Computed values

compound & symmetry & case & method & remark & mean atomic volume [Å^3/atom] & lab value \\
\hline
Nb$_6$PdGa & P-3 & - & MACE-MPA-0 (machine-learned potential) & - & 17.5 & - \\
C$_6$H$_8$N$_{10}$O$_{10}$ & P-1 & - & HSE06+D3 & - & 10.1 & volume 10.11 Å³/atom (173 K, diffraction) \\
Ni3Au4 & I4/mmm & -1.2% uniaxial strain along [100] & PET-OMat-S (machine-learned potential) & - & 14.8 & - \\
WO$_2$ & R3m & - & rev-vdW-DF2 & - & 11.6 & WO2 (P21/c): volume 11.09 Å³/atom (diffraction) \\
Fe6Pt5Ni & Immm & -1% biaxial strain in the (100) plane & DFT-PBEsol & - & 12.9 & - \\
Ni$_2$Cu$_4$Al$_9$ & P-3m1 & - & DFT-r2SCAN & - & 14.1 & - \\
Ti$_3$Zr$_2$SSe$_9$ & P3m1 & - & r2SCAN+D3(BJ) & - & 23.0 & - \\
SrLi$_6$Zn$_4$ & P-6m2 & - & DFT-r2SCAN & - & 19.4 & - \\
Y$_5$CoAg$_4$ & P4/mmm & - & PET-OMat-S (machine-learned potential) & - & 23.1 & - \\
SnO & I4/m & - & rev-vdW-DF2 & - & 21.8 & SnO (P4/nmm): volume 17.48 Å³/atom (diffraction) \\
MgSc$_2$O$_4$ & Cmce & - & DFT-HSE06 & - & 11.5 & - \\
CsVAs$_2$O$_7$ & C2 & +1.5% biaxial strain in the (010) plane & PET-OMat-S (machine-learned potential) & - & 20.3 & - \\
Na$_2$HI & P4/mmm & - & PET-MAD-S 1.6+D3(BJ) (machine-learned potential) & - & 26.6 & - \\
Sr$_2$ZrTaO$_6$ & I4/m & - & DFT-r2SCAN & - & 13.5 & - \\
Mn7Cr & I4/mmm & - & r2SCAN+rVV10 & doubtful & 15.2 & - \\
TiRuFeAl & F-43m & - & DFT-r2SCAN & - & 13.2 & - \\
AgAlSe$_2$ & Amm2 & - & DFT-r2SCAN & - & 25.0 & AgAlSe2 (I-42d): volume 23.83 Å³/atom (diffraction) \\
Si$_2$CGe & Pmc2$_1$ & -1.5% biaxial strain in the (100) plane & r2SCAN-L & - & 14.7 & - \\
Cu$_3$AuAg$_2$Zn$_8$ & Pm & at 5 GPa & DFT-r2SCAN & doubtful: the cells may differ in a second way, such as a distortion that only some of them made, so their differences needn't come from the stated change & 13.6 & - \\
Si$_5$C & P2/m & -0.75% biaxial strain in the (001) plane & PET-OMAD-S (machine-learned potential) & - & 16.1 & - \\
Ag$_2$HgSiSeTe$_3$ & Cm & - & DFT-HSE06 & - & 30.2 & - \\
Na2MnF6 & P-31m & spins alternating (11-20) planes & r2SCAN+rVV10 & - & 12.0 & - \\
Bi$_2$O$_2$Se & I4/mmm & -0.8% uniaxial strain along [100] & DFT-r2SCAN & - & 18.6 & unstrained Bi2O2Se (I4/mmm): volume 18.49 Å³/atom (diffraction) \\
TiPdPb & F-43m & - & r2SCAN0 & - & 20.0 & - \\
CsRb$_2$CdF$_5$ & Immm & -0.75% biaxial strain in the (100) plane & DFT-PBEsol & - & 20.5 & - \\
As3N5 & C2/c & at 5 GPa & PET-OMAD-S+D3(BJ) (machine-learned potential) & - & 14.2 & - \\
HfSn$_3$O$_8$ & P2 & - & DFT-r2SCAN & - & 12.0 & - \\
BiSb & R3m & - & PBEsol+D3(BJ) & - & 30.4 & - \\
La$_4$Ni$_6$Au$_2$SiGe$_7$ & I-42m & - & PET-OMAD-S (machine-learned potential) & - & 17.3 & - \\
Ag4 La2 Mg4 Nd1 & Immm & - & DFT-PBEsol & - & 24.1 & - \\
HfSSe & P6$_3$mc & -0.75% uniaxial strain along [1-100] & DFT (LDA) & - & 22.3 & - \\
Au2GaSn2 & Cmc21 & -2.4% uniaxial strain along [010] & DFT-r2SCAN & - & 24.0 & - \\